Ti4InN (Cmcm, no. 63) by r2SCAN -> V/N 15.3 A^3/atom
Ba2InO3Cl (P4/nmm, no. 129) by r2SCAN -> V/N 19.4 A^3/atom
BiNi2O4 (Fd-3m) by r2SCAN -> V/N 11.9 A^3/atom
Sc3PbB (Pm-3m) by r²SCAN+rVV10 -> V/N 20.2 A^3/atom; vs experiment: volume = 19.75 Å³/atom (diffraction)
NiIr3B3 (R-3) by r2SCAN -> V/N 10.9 A^3/atom
Ba2GeP2 (P21/c, no. 14) by r²SCAN+rVV10 -> V/N 29.4 A^3/atom
AgHg2BS4 (Pmn21, no. 31) by HSE06 -> V/N 20.9 A^3/atom
Ni2Pt7 (P-31m, no. 162) by r2SCAN -> V/N 14.6 A^3/atom
Ca2PdSi (P21/m, no. 11) by r2SCAN -> V/N 24.7 A^3/atom
lanthanum metaphosphate (C2221, no. 20) by r²SCAN+rVV10 -> V/N 13.8 A^3/atom; vs experiment: volume = 13.90 Å³/atom (diffraction)
GeSb2Se4 (R-3m) by r²SCAN+rVV10 -> V/N 25.6 A^3/atom
YIrZn2 (Cmcm, no. 63) by r2SCAN -> V/N 17.9 A^3/atom